Calculated properties

The Hf_Te defect in β-tellurium trioxide (substituted fraction x = 1/8) was studied in DFT (r2SCAN), where its calculated width of the largest electronic gap close to E_F equals 1.958 eV and its calculated highest occupied to lowest unoccupied eigenvalue gap equals 0.000 eV. Experimentally, undoped TeO3 (VF3-type rhombohedral (phase I, beta-TeO3), R-3c) has a band gap of 3.25 eV (powder). Within r²SCAN+D4, the (100) face of In2Al3P2As3 (No. 44) (thickness t = 8.1 Å) is found to have a calculated bandgap energy of 1.35 eV. The (100) surface of Cs2NiCl5 (I4mm) (18.0 Å film) was studied in hybrid DFT (HSE06), where its largest local magnetic moment (spin contribution) equals 0.980 Bohr magnetons. The (101) surface of Pt5Zn4Ga (P4/mmm) (11.2 Å film) was studied in vdW-DF2 (remark: doubtful: it includes the strain energy of another functional's geometry), where its specific surface energy equals 0.63 J m⁻². ZrRh2Cu (Fm-3m) was studied in DFT-PBEsol, where its average DOS within approximately ±0.4 eV of the Fermi level equals 0.725 states/eV per atom. Within DFT (r2SCAN), the (100) face of Nb2MnSi2 (No. 127) (thickness t = 6.3 Å) (remark: not the ground state) is found to have a ⟨d_NN⟩ of 2.495 Å, a height difference between the highest and lowest nuclei in the film of 5.221 Å and a minimum nearest-neighbour distance of 2.410 Å. The neutral V_Ga defect (next to 1 Ga and 3 Se) in InGa3Se3S (No. 160) (32-atom supercell, elemental reference states) was studied in mBEEF (remark: doubtful: it includes the strain energy of another functional's geometry), where its ΔE_f equals 2.95 eV. Within BLYP, the (110) face of Pd8Si2P (No. 12) (thickness t = 11.6 Å) is found to have an average DOS within approximately ±0.2 eV of the Fermi level of 0.380 states/eV per atom. Within hybrid DFT (HSE06), the (110) face of tetragonal germanium phosphide (thickness t = 7.5 Å) is found to have an electron work function of 4.71 eV. The (001) face of CaLa2Pd (No. 62) (thickness t = 9.6 Å) was studied in DFT (r2SCAN), where its ⟨d_NN⟩ equals 2.903 Å, its height difference between the highest and lowest nuclei in the film equals 7.828 Å and its minimum nearest-neighbour distance equals 2.754 Å. rock-salt cadmium telluride (No. 225) was studied in TM, where its R(589 nm) equals 41.95 %, its n at 589 nm equals 4.544, its k at 589 nm equals 0.758, its n at 193 nm equals 1.461 and its k at 193 nm equals 2.167. In experiments on CdTe (F-43m), the refractive index is 2.6 (at 10000 nm). Within BLYP, the (11-20) face of MgBe2P2 (No. 164) (thickness t = 7.3 Å) (remark: doubtful: it includes the strain energy of another functional's geometry) is found to have a specific surface energy of 0.56 J m⁻². A neutral H interstitial in BaMnPtO6 (P312) (27-atom cell) was studied in TASK, where its cell spin magnetic moment equals 4.003 Bohr magnetons and its largest local magnetic moment (spin contribution) equals 2.951 Bohr magnetons. Within r²SCAN+D3(BJ), an isolated sheet of In2SSe2 (No. 12) (number of layers: 1) is found to have a cleavage energy E_cl of 0.27 J m⁻². The neutral Ta_Al defect (site 2 of 2) in Al2TaNbO8 (No. 5) (24-atom supercell, elemental reference states) was studied in PET-OMat-S (machine-learned potential), where its ΔE_f equals 2.64 eV. Within DFT-PBEsol, Os4Ga (No. 87) is found to have an E_f of 0.24 eV/atom. The neutral V_Ge defect in Si4C3Ge (No. 38) (32-site supercell) was studied in DFT (LDA), where its average DOS within approximately ±0.4 eV of the Fermi level equals 0.115 states/eV per atom. Within DFT (r2SCAN), the Sn_Nb defect (site 1 of 2) in Ta3Nb2V2N7 (No. 156) (12.5% Sn-doped) (remark: doubtful) is found to have a cell spin magnetic moment of 0.250 Bohr magnetons and a largest local magnetic moment (spin contribution) of 0.038 Bohr magnetons. CoPt2Cu2 (R3m) was studied in hybrid DFT (HSE06), where its average DOS within approximately ±0.2 eV of the Fermi level equals 0.343 states/eV per atom, its spin polarization near the Fermi level equals -20.46 % and its largest local magnetic moment (spin contribution) equals 2.235 Bohr magnetons. The (010) surface of Sn2Si3C4Ge (Imm2) (3.4 Å film) was studied in DFT-PBEsol (remark: doubtful), where its average DOS within approximately ±0.2 eV of the Fermi level equals 0.229 states/eV per atom. Within RPA@r²SCAN, W3P2N (No. 155) (remark: doubtful: it includes the strain energy of another functional's geometry) is found to have an energy relative to the composition-weighted average of WN and WP in their P-6m2 forms of 239.6 meV/atom. Within hybrid DFT (HSE06), Hf substituting for Sc in Sc2CrSbO8 (Cmmm) (1 in 8) is found to have a calculated highest occupied to lowest unoccupied eigenvalue gap of 0.000 eV, a cell spin magnetic moment of 5 Bohr magnetons and a largest local magnetic moment (spin contribution) of 1.793 Bohr magnetons. Within PBEsol+DMFT, the neutral v_Ga defect in ScV2Ga4 (No. 139) (28-site supercell) is found to have a maximum PM-phase persistent d-shell moment of 0.524 Bohr magnetons and a largest instantaneous d-shell magnetic moment of 1.995 Bohr magnetons. Within DFT (r2SCAN), NaCeSe2 (R-3m) is found to have a mean atomic volume of 27.8 Å3/atom.